## NbSr [Pbcm, orthorhombic]
DFT-r2SCAN results
atomic volume: 36.1 Å^3/atom

## Bi2O3 [Cmcm]
DFT-r2SCAN results
atomic volume: 15.5 Å^3/atom
experiment: Bi2O3 (P-421c): volume 16.88 Å³/atom (diffraction)

## MoCuO4 [Cmcm, orthorhombic]
r2SCAN+U+rVV10 results
atomic volume: 12.5 Å^3/atom
experiment: MoCuO4 (P-1): volume 11.13 Å³/atom (diffraction)

## Mn3CuF8 [P1, triclinic]
r2SCAN+U results
atomic volume: 11.6 Å^3/atom